Calculated properties

wurtzite gallium mononitride
functional: PET-OMAD-S (machine-learned potential)
polycrystalline shear modulus in the Voigt-Reuss-Hill approximation: 102.5 GPa
polycrystalline Young's modulus (Hill): 258.9 GPa
elastic tensor component C$_{11}$: 333.5 GPa
elastic tensor component C$_{12}$: 130.2 GPa
elastic tensor component C$_{13}$: 86.30 GPa
elastic tensor component C$_{33}$: 366.8 GPa
experimental value: shear modulus 123 GPa (isotropic average of measured elastic constants), Young's modulus 295 GPa (nanoindentation), C11 390 GPa (single crystal, 300 K), C12 141 GPa (wurtzite, 300 K), C13 106 GPa (single crystal, 300 K), C33 398 GPa (single crystal, 300 K)

delafossite copper(I) gallium oxide
functional: DFT-PBEsol
polycrystalline shear modulus in the Voigt-Reuss-Hill approximation: 61.75 GPa
polycrystalline Young's modulus (Hill): 164.9 GPa
elastic tensor component C$_{11}$: 243.2 GPa
elastic tensor component C$_{12}$: 87.00 GPa
elastic tensor component C$_{13}$: 107.1 GPa

sphalerite-type cadmium(II) telluride
functional: DFT-PBEsol
polycrystalline shear modulus in the Voigt-Reuss-Hill approximation: 14.10 GPa
polycrystalline Young's modulus (Hill): 38.00 GPa
elastic tensor component C$_{11}$: 53.06 GPa
elastic tensor component C$_{12}$: 35.91 GPa
elastic tensor component C$_{44}$: 19.67 GPa
polycrystalline Poisson's ratio ν (Hill average): 0.348
experimental value: shear modulus 13.9 GPa (polycrystal), Young's modulus 37 GPa (zincblende), C11 53.5 GPa (cubic), C12 36.7 GPa (cubic), C44 20.44 GPa (single crystal, 293 K, ultrasonic), Poisson's ratio 0.4

Rb3VO8 (space group I-42m)
functional: DFT-PBEsol
polycrystalline shear modulus in the Voigt-Reuss-Hill approximation: 15.28 GPa
polycrystalline Young's modulus (Hill): 39.83 GPa
elastic tensor component C$_{11}$: 75.21 GPa
elastic tensor component C$_{12}$: 22.47 GPa
elastic tensor component C$_{13}$: 17.14 GPa

TaPd$_{2}$ (space group Immm)
functional: PET-OMAD-S (machine-learned potential)
polycrystalline shear modulus in the Voigt-Reuss-Hill approximation: 78.95 GPa
polycrystalline Young's modulus (Hill): 211.1 GPa
polycrystalline Poisson's ratio ν (Hill average): 0.337
v$_{L}$ (polycrystal): 4.743 km/s
speed of sound (shear waves, polycrystal): 2.353 km/s
elastic-constant Debye temperature T$_{D}$: 316.8 K

L12 Pd3Ti (space group Pm-3m)
functional: PET-OMAD-S (machine-learned potential)
polycrystalline shear modulus in the Voigt-Reuss-Hill approximation: 96.68 GPa
polycrystalline Young's modulus (Hill): 247.7 GPa
elastic tensor component C$_{11}$: 285.6 GPa
elastic tensor component C$_{12}$: 140.2 GPa
elastic tensor component C$_{44}$: 117.0 GPa
polycrystalline Poisson's ratio ν (Hill average): 0.281

Y4AsP3 (space group Pm-3m)
functional: PET-OMAD-S (machine-learned potential)
polycrystalline shear modulus in the Voigt-Reuss-Hill approximation: 51.82 GPa
polycrystalline Young's modulus (Hill): 126.4 GPa
highest phonon frequency at q = 0 for the cell used in the calculation: 261.9 cm-1
E$_{mix}$ (ref. YAs and YP, both Fm-3m): 6.140 meV atom⁻¹
polycrystalline Poisson's ratio ν (Hill average): 0.220
v$_{L}$ (polycrystal): 5.459 km/s

Y$_{2}$InN$_{3}$ (space group P-3m1)
functional: DFT-PBE
polycrystalline shear modulus in the Voigt-Reuss-Hill approximation: 86.60 GPa
polycrystalline Young's modulus (Hill): 219.6 GPa
elastic tensor component C$_{11}$: 304.6 GPa
elastic tensor component C$_{12}$: 96.15 GPa
elastic tensor component C$_{13}$: 80.24 GPa